Calculated properties

[PBE+D3] Ga8Se7S (P1, No. 1), neutral gallium vacancy (site 1 of 8), 32-atom host supercell: theoretical max. energy gap near E_F = 0.826 eV, theoretical highest occupied to lowest unoccupied eigenvalue gap = 0.000 eV
[LAK] TaTi3Si4 (Pmmm), neutral Ta-on-Ti antisite (site 2 of 3), 32-atom cell: density of states N(E) averaged over approximately E_F ± 0.4 eV = 0.507 states/eV per atom
[DFT (PBE)] TaNb2Co3Ge2Si (Amm2, No. 38) (remark: doubtful: the average over energy may be far from the value at the Fermi level itself, and can even change the other way): density of states N(E) averaged over approximately E_F ± 0.4 eV = 0.793 states/eV per atom
[DFT (PBE)] CuPt-ordered InGaSb2: average volume per atom = 33 Å^3/atom
[DFT (PBE)] Bi2Sb2Se3Te3 (Cm, No. 8), (010) slab, d_slab = 4.2 Å: avg. NN distance r_NN = 2.696 Å, separation of the film's two opposite outermost atomic planes = 5.691 Å, minimum nearest-neighbour distance = 2.584 Å
[MACE-MPA-0 (machine-learned potential)] MgZnS2 (Pmc21, No. 26): mixing energy relative to ZnS and MgS in the P63mc structure = 8.352 meV/atom
[BLYP+U] LaYNb2O8 (C2, No. 5), substitutional rhenium impurity at the niobium site (site 2 of 2), substitution level 1/4: net spin magnetisation per cell = 2.001 μ_B, highest spin moment of any atom = 1.403 μ_B
[DFT (PBEsol)] Ge4TeS3 (Pm-3m, No. 221): modulus of rigidity (Hill average) = 49.85 GPa, aggregate Young's modulus Y (VRH) = 119.8 GPa, Γ-point frequency of the computational cell's topmost phonon branch = 173.1 cm⁻¹, ν_H = 0.201, longitudinal wave velocity of the polycrystalline aggregate = 5.109 km s⁻¹, S-wave velocity of the polycrystalline material = 3.125 km s⁻¹
[PBE+D4] Au3Bi (Pmmn), (001) surface, 12.3 Å film: theoretical energy band gap = 0.0 eV
[SCAN] LiIO3 (P3, No. 143), substitutional tin impurity at the iodine site, substitution level 1/6: net spin magnetisation per cell = 1 μ_B, highest spin moment of any atom = 0.184 μ_B
[r2SCAN meta-GGA] YTiO3 (R3c, No. 161): net magnetic moment μ = 0.2 μB per atom [experiment: YTiO3 (orthorhombic GdFeO3-type perovskite, Pnma): saturation moment per atom = 0.16 μB (single crystal, magnetometry)]
[DFT (PBEsol)] ScTlS2 (P63/mmc, No. 194), (11-20) slab, d_slab = 7.5 Å: theoretical energy band gap = 1.7 eV [experiment: bulk ScTlS2 (P63/mmc): band gap = 1.51 eV (optical)]
[DFT (PBEsol)] GeSi4C (P3m1, No. 156), substitutional arsenic impurity at the germanium site, ε_biaxial = -2%, strain plane (0001) in the ordered-cell basis, doping level 1/4: substitution energy = -0.1 eV
[PET-OMat-S (machine-learned potential)] CdZnS2 (P63mc), (10-10) surface, 3.5 Å film: surface energy = 0.2 J/m²
[r2SCAN meta-GGA] KO3Br (R3m, No. 160), (11-20) slab, d_slab = 5.9 Å: ionization potential (IP) = 6.9 eV
[DFT-LDA] HfTiNbN3 (Imm2, No. 44), neutral hafnium vacancy, 30-atom host supercell: density of states N(E) averaged over approximately E_F ± 0.4 eV = 0.354 states/eV per atom
[PET-OMat-S (machine-learned potential)] ScTi3N4 (Pm-3m): Γ-point frequency of the computational cell's topmost phonon branch = 612.8 cm⁻¹, mixing energy relative to ScN and TiN in the Fm-3m structure = 24.56 meV/atom
[r2SCAN+rVV10] ZrMo3Te8 (Pm, No. 6), substitutional bismuth impurity at the tellurium site (site 3 of 8), substitution level 1/16 (remark: doubtful: it includes the strain energy of another functional's geometry): substitution energy = 0.6 eV
[DFT (PBE)] InAs, slab model of the (110) surface, t ≈ 11 Å, outermost As atoms replaced with Sb: ionization potential (IP) = 4.5 eV
[SevenNet-l3i5 (machine-learned potential)] GeSiN2O (P21), (100) surface, 4.8 Å film: surface energy = 1.6 J/m²
[DFT (PBEsol)] Al2SbAs (P-4m2) (remark: doubtful): static dielectric constant κ = 13
[r2SCAN meta-GGA] Ba2SrPbO (P4/mmm, No. 123): Γ-point frequency of the computational cell's topmost phonon branch = 211.6 cm⁻¹
[DFT-LDA] CaBeZnGe2 (P4/nmm, No. 129): average volume per atom = 16 Å^3/atom
[Stillinger-Weber (force field)] zinc-blende CdSe (F-43m, No. 216): average volume per atom = 28 Å^3/atom [experiment: CdSe (P63mc): volume = 28.05 Å³/atom (diffraction)]